Calculated properties

Rb2NaCaF6 in Fm-3m, at 3 GPa by HISS => cell volume per atom 16.5 Å^3/atom
Cu3Au-type Ni₃In, uniaxial strain ∥ [110]: +2% by DFT (LDA) => cell volume per atom 12.2 Å^3/atom
MgGaPd₂ in Fm3̄m, no. 225 by rVV10 => cell volume per atom 15.7 Å^3/atom
CsPS₃ in Immm, no. 71 by SevenNet-0 (machine-learned potential) => cell volume per atom 34.6 Å^3/atom
Sc₂GeSe in C2/m, no. 12 by hybrid DFT (HSE06) => cell volume per atom 20.9 Å^3/atom
BaPdGe₃ in I4mm, no. 107, uniaxial strain ∥ [110]: -2% by HISS => cell volume per atom 21.3 Å^3/atom
SrLiZn₂Ga in Imm2, no. 44 by DFT (PBEsol) => cell volume per atom 20.5 Å^3/atom
P₈Se₃S in Cm, no. 8 by vdW-DF3-opt2 => cell volume per atom 20.7 Å^3/atom
PtNO₂F₆ in Cmmm, no. 65, external pressure of 6 GPa by optPBE-vdW => cell volume per atom 11.5 Å^3/atom
ZrPtCu2 in P4/mmm by DFT (PBEsol) => cell volume per atom 15.0 Å^3/atom
SnSi in F-43m by AFQMC => cell volume per atom 26.6 Å^3/atom
TaNbCu₃Al₃ in P4mm, no. 99, (001)-plane biaxial strain: +1.5% by hybrid DFT (HSE06) => cell volume per atom 15.0 Å^3/atom
Sc3Pt2In in P4/mmm by hybrid DFT (HSE06) => cell volume per atom 19.4 Å^3/atom
MgNbNi₂ in P4/mmm, no. 123 by hybrid DFT (HSE06) => cell volume per atom 13.7 Å^3/atom
TiZr2 in P6/mmm by r2SCAN+D3(BJ)-ATM => cell volume per atom 20.5 Å^3/atom
CuHf2P3 in P-4m2 by DFT (PBEsol) => cell volume per atom 15.9 Å^3/atom
ZrZnAg₂ in I4̄m2, no. 119 by DFT (PBEsol) => cell volume per atom 17.0 Å^3/atom
MgYPdAu in F4̄3m, no. 216 by MS2 => cell volume per atom 19.5 Å^3/atom
NbPtS₃Se in P3m1, no. 156 by rVV10 => cell volume per atom 20.3 Å^3/atom
MgGa₂SnAs₄ in I4̄2m, no. 121 by optB86b-vdW => cell volume per atom 25.6 Å^3/atom
NaSr2CsCl6 in R3 by vdW-DF2 => cell volume per atom 34.2 Å^3/atom
Cu₅NiSn₃Sb₃ in R3, no. 146 by PET-OMat-S (machine-learned potential) => cell volume per atom 19.1 Å^3/atom
ErAlO₃ in R3̄c, no. 167 by PBEsol+U+D4 => cell volume per atom 9.9 Å^3/atom
Y₆AsPS₄ in C2/m, no. 12 by r2SCAN+D3(BJ) => cell volume per atom 21.7 Å^3/atom
TaVSn₂ in I4mm, no. 107, external pressure of 3 GPa by PET-OMAD-S (machine-learned potential) => cell volume per atom 19.9 Å^3/atom
Cs₄Cd₂SeS₃ in Cm, no. 8 by r2SCAN+D3(BJ)-ATM => cell volume per atom 35.5 Å^3/atom
Mg₅SSe₄ in I4/mmm, no. 139, (001)-plane biaxial strain: +1.5% by DFT (r2SCAN) => cell volume per atom 20.4 Å^3/atom
NbPt₂ in Immm, no. 71, uniaxial strain ∥ [010]: +3% by optB86b-vdW => cell volume per atom 16.1 Å^3/atom; vs measured: unstrained NbPt2 (Immm): volume 15.60 Å³/atom (diffraction)
Cu₂AlBiO₆ in R3, no. 146 by DFT (PBEsol) => cell volume per atom 10.7 Å^3/atom
MgCdSTe in P3m1, no. 156, uniaxial strain ∥ [0001]: +1% by hybrid DFT (HSE06) => cell volume per atom 29.2 Å^3/atom
GaAsO₄ in C222₁, no. 20 by DFT (PBEsol) => cell volume per atom 15.0 Å^3/atom; vs measured: GaAsO4 (P3121): volume 13.61 Å³/atom (173 K, diffraction)
LiBC in P-6m2 by hybrid DFT (HSE06) => cell volume per atom 7.6 Å^3/atom